Computed values

rocksalt ZrN by GGA-PBE → volume per atom 12.0 Å³ per atom; vs experiment: volume 11.99 Å³/atom (diffraction)
Mn$_{2}$Ti$_{2}$O$_{7}$ in C2/m by PBE+U → volume per atom 12.9 Å³ per atom